First-principles data

Formula; Symmetry; System; Theory; Remark; Result; lab value
In3Se4; C2/m, monoclinic; (110) facet, 7.6-Å-thick slab; r²SCAN; -; theoretical VBM–CBM gap 0.00 eV; In3Se4 (phase not stated): optical gap = 0.55 eV (approximate, self-doped n-type)
TlHfS2Cl; P2_1/m, monoclinic; (010) facet, 12.8-Å-thick slab; HSE06; -; theoretical VBM–CBM gap 2.13 eV; -
KPdH; Cmcm, orthorhombic; neutral palladium vacancy defect, 36-atom supercell, referenced to the pure elements; optB88-vdW; doubtful: it includes the strain energy of another functional's geometry; formation energy E_f 0.45 eV; -
HfTiSi2O8; P3, trigonal; neutral silicon vacancy defect (site 2 of 2), periodic cell with 36 atoms; r²SCAN; -; "average outward displacement of the defect's nearest neighbors -0.440 angstrom; largest displacement of a host atom 1.922 angstrom"; -
Mg5AgSn4; P4/mmm; neutral H interstitial, 40-atom cell; PBEsol+D3(BJ); -; near-Fermi-level density of states (DOS, window half-width ≈ 0.4 eV) 0.416 states/eV per atom; -
Ca2Zn3Ga4Si; C222, orthorhombic; mercury at the gallium position (site 2 of 3), 1 of 12 replaced; LDA; doubtful: it includes the strain energy of another functional's geometry; substitutional energy -0.07 eV; -
HBiSe2O6; Cc, monoclinic; atomically thin sheet, number of layers: 2; rVV10; doubtful; direction-averaged hole mass mh (harmonic mean) 2.884 mₑ; -
Sc2InN3; I4/mmm; -; HSE06; -; theoretical VBM–CBM gap 1.57 eV; -
NaCd4As3; R-3m, rhombohedral; -; PET-OMAD-S (machine-learned potential); -; V/N 23.9 Å³ per atom; volume = 24.12 Å³/atom (200 K, diffraction)
Ni; Fm-3m, cubic; (110) facet, 12.2-Å-thick slab; PBEsol; -; "near-Fermi-level density of states (DOS, window half-width ≈ 0.2 eV) 1.744 states/eV per atom; spin polarization ratio near the Fermi energy -81.72 %; maximum local spin moment 0.753 μ_B"; -
TiAu2; I4/mmm, tetragonal; yttrium at the titanium position, 1 of 9 replaced; r²SCAN; -; "cell length a 3.468 angstrom; unit-cell edge length c 8.632 angstrom; average distance from the dopant site to its 10 nearest neighbors 2.890 angstrom; relative variation of the volume per atom 2.549 %"; -
Ti2Ni3; Cmcm, orthorhombic; (001) facet, 4.3-Å-thick slab; PBEsol; -; E_vac − EF 4.29 eV; -